Calculated properties

paramelaconite (Cu4O3), +1.5% axial strain in the [100] direction by MACE-MPA-0 (machine-learned potential) -> volume per atom 12.4 Å³ per atom; vs observed: unstrained Cu4O3 (I41/amd): volume = 12.09 Å³/atom (diffraction)